DFT results

L21 GdPd2In, +2% (001) biaxial strain, out-of-plane dimension fixed by HSE06 → total magnetic moment per atom 1.82 μB/atom
tetragonal HfV2In4 in I4/mmm by HSE06 → density of states within about 0.4 eV of the Fermi energy 0.417 states/eV per atom
rhombohedral ScAlN2 in R-3m by PBE0 → theoretical band gap 2.24 eV
trigonal Ba2SrAs2 in P-3m1 by HSE12 → theoretical min. direct gap 1.414 eV, m_h* (harmonic average over directions) 0.407 mₑ
rhombohedral MoSTe in R3m, (0001) in-plane biaxial strain of -1% by r²SCAN+D3(BJ) → a-axis lattice constant 3.317 Å, lattice parameter c 19.62 Å, D_calc 6.814 g/cc, mean NN distance 2.512 Å, min. Mo–1NN distance 2.415 Å, distance from Mo to its farthest first-shell neighbor 2.705 Å
4H-SiC in P63mc by PBEsol → average volume per atom 10.3 Å³/atom [expt.: SiC (R3m): volume = 10.35 Å³/atom (diffraction)]
In7As2P5 in R3m by PET-MAD-S 1.6 (machine-learned potential) → lowest zone-centre optic mode frequency (negative when imaginary) 27.37 cm⁻¹
tetragonal B2AsP in P-4m2, 3/3 SL by M06-SX → theoretical band gap 1.54 eV
orthorhombic Y2ScAlN4 in Pmmm by PBEsol → S-wave velocity of the polycrystalline material 5.010 km s⁻¹, Debye temperature Θ_D from the average sound velocity 713.8 K
tetragonal HfZr2Au in P4/mmm by MS-B86bl → density of states within about 0.2 eV of the Fermi energy 0.762 states/eV per atom, ⟨v_F⟩ 2.784 10⁵ m/s
monoclinic GaAlSSe2 in Cc, (001) in-plane biaxial strain of -1.5% by PBE0-1/3 → average volume per atom 23.6 Å³/atom
rhombohedral KSr2O6I in R-3 by SevenNet-l3i5 (machine-learned potential) (remark: without LO-TO splitting) → highest optical phonon frequency at Γ 661 cm⁻¹